MEAM (force field) run on Mg₂Y₃ intermetallic in P4/mmm finished: volume = 28 Å³ per atom
HSE run on Cd3HgS2Se2 in R3m, -0.8% biaxial strain in the (11-20) plane finished: volume = 27 Å³ per atom
MACE-MPA-0 (machine-learned potential) run on Nb₃WFe₂ intermetallic in P4/mmm finished: volume = 16 Å³ per atom
MACE-MPA-0 (machine-learned potential) run on iron telluride in P6₃/mmc finished: volume = 18 Å³ per atom; vs expt.: volume 17.67 Å³/atom (diffraction)
r²SCAN run on C₂Cu₂N₂SeTe in P3m1 finished: volume = 22 Å³ per atom
HSE run on NiCu₅ intermetallic in Cmmm finished: volume = 12 Å³ per atom
SevenNet-l3i5 (machine-learned potential) run on CrV3 in P4/nmm finished: volume = 13 Å³ per atom
HSE run on aluminum gallium silicide (Al₈GaSi) in P1 finished: volume = 16 Å³ per atom
PET-MAD-S 1.6 (machine-learned potential) run on strontium tin selenide (SrSnSe₃) in Pm-3m finished: volume = 29 Å³ per atom
PET-MAD-S 1.6 (machine-learned potential) run on CSiTa₂ in P6₃/mmc finished: volume = 14 Å³ per atom
r²SCAN run on potassium cobalt selenide (KCo₂Se₂) in I4/mmm (remark: doubtful: it relaxed to a cell whose proportions differ from the given one's by over 8%) finished: volume = 21 Å³ per atom
GGA-PBEsol run on Au5SnSb in P4/mmm finished: volume = 20 Å³ per atom